Computed values

Calculations on H (P6$_{3}$/mmc, #194) (at 1 GPa) with r2SCAN+D3(BJ) (remark: doubtful: two programs disagree under rVV10) yield a mean atomic volume of 9 Å^3/atom.
With DFT-r2SCAN, we obtain for AlBNP (Pmc2$_{1}$, #26) (+3% biaxial strain in the (001) plane) a mean atomic volume of 12 Å^3/atom.
With MS2, we obtain for MgZr$_{2}$Ga (P4/mmm, #123) a mean atomic volume of 20 Å^3/atom.
With DFT-PBEsol, we obtain for delafossite AgAlO$_{2}$ (R$\bar{3}$m, #166) a mean atomic volume of 11 Å^3/atom. Measurements on AgAlO2 (P63/mmc) find a volume of 11.09 Å³/atom (diffraction).
Calculations on Ga$_{4}$N$_{2}$PAs (Pmm2, #25) with DFT-r2SCAN yield a mean atomic volume of 16 Å^3/atom.
With PET-OMat-S (machine-learned potential), we obtain for TiRhAg$_{2}$ (I4/mmm, #139) a mean atomic volume of 16 Å^3/atom.
Calculations on IF3 (Cmc21) (at 4 GPa) with DFT (LDA) yield a mean atomic volume of 14 Å^3/atom.
With mBEEF, we obtain for WV$_{2}$Si$_{6}$ (C222, #21) a mean atomic volume of 13 Å^3/atom.
With vdW-DF3-opt2, we obtain for MgGa2Se4 (I-4) a mean atomic volume of 25 Å^3/atom.
With DFT-PBEsol, we obtain for AcZn$_{2}$PAs$_{4}$ (I$\bar{4}$2m, #121) a mean atomic volume of 23 Å^3/atom.
With DFT-r2SCAN, we obtain for Pt$_{3}$Se$_{2}$ (R32, #155) a mean atomic volume of 19 Å^3/atom.
Calculations on MoNiGe (P$\bar{6}$m2, #187) with DFT-HSE06 yield a mean atomic volume of 13 Å^3/atom.
With r2SCAN+D3(BJ), we obtain for Hg$_{3}$Zn$_{2}$Te$_{5}$ (I$\bar{4}$m2, #119) a mean atomic volume of 32 Å^3/atom.
With DFT (LDA), we obtain for ScAlPAs (P$\bar{4}$m2, #115) a mean atomic volume of 24 Å^3/atom.
With r2SCAN-L, we obtain for Cu$_{7}$Si (Fm$\bar{3}$m, #225) a mean atomic volume of 12 Å^3/atom.
Calculations on AuSe$_{2}$ (P6$_{3}$/mmc, #194) with DFT-PBEsol yield a mean atomic volume of 24 Å^3/atom.
Calculations on Ba$_{2}$MgB$_{2}$O$_{6}$ (R$\bar{3}$m, #166) with AM05 yield a mean atomic volume of 12 Å^3/atom. In experiments on it, the volume is 12.38 Å³/atom (diffraction).
With GAM, we obtain for Ta3Ga3B (Imm2) a mean atomic volume of 15 Å^3/atom.
Calculations on Ga$_{3}$BP$_{4}$ (P$\bar{4}$m2, #115) with rSCAN yield a mean atomic volume of 18 Å^3/atom.
With GFN1-xTB (tight binding), we obtain for SnSi$_{3}$ (P$\bar{4}$m2, #115) a mean atomic volume of 24 Å^3/atom.
Calculations on TaIr$_{3}$Al$_{2}$ (P4/mmm, #123) with DFT-r2SCAN yield a mean atomic volume of 14 Å^3/atom.
Calculations on L12 PtPd$_{3}$ (Pm$\bar{3}$m, #221) with DFT-r2SCAN yield a mean atomic volume of 15 Å^3/atom.
Calculations on ZrGaSi (P-6m2) with HISS yield a mean atomic volume of 17 Å^3/atom.
With PET-OMat-S (machine-learned potential), we obtain for CaHgZn$_{2}$Te$_{4}$ (I$\bar{4}$, #82) a mean atomic volume of 35 Å^3/atom.
Calculations on MgZn$_{3}$Se$_{2}$Te$_{2}$ (P3m1, #156) (-3.6% biaxial strain in the (0001) plane) with vdW-DF-cx yield a mean atomic volume of 26 Å^3/atom.
Calculations on Ga$_{4}$SnSb$_{2}$Te (I$\bar{4}$2m, #121) with PBEsol0+SOC yield a mean atomic volume of 28 Å^3/atom.
With DFT-r2SCAN, we obtain for In$_{2}$AlAs$_{2}$Bi (Imm2, #44) a mean atomic volume of 30 Å^3/atom.
Calculations on Na$_{2}$Li$_{2}$SrP$_{2}$ (R$\bar{3}$m, #166) with DFT (LDA) yield a mean atomic volume of 20 Å^3/atom.
Calculations on YAgAl (P-62m) with SevenNet-0 (machine-learned potential) yield a mean atomic volume of 22 Å^3/atom.
With DFT-PBEsol, we obtain for MgInAlSe$_{4}$ (I$\bar{4}$, #82) (+0.5% biaxial strain in the (110) plane) a mean atomic volume of 27 Å^3/atom.
Calculations on Ag$_{5}$Al (P4/mmm, #123) with DFT-HSE06 yield a mean atomic volume of 17 Å^3/atom.
Calculations on Ta$_{3}$Cu (P4/mmm, #123) with EAM (force field) yield a mean atomic volume of 16 Å^3/atom.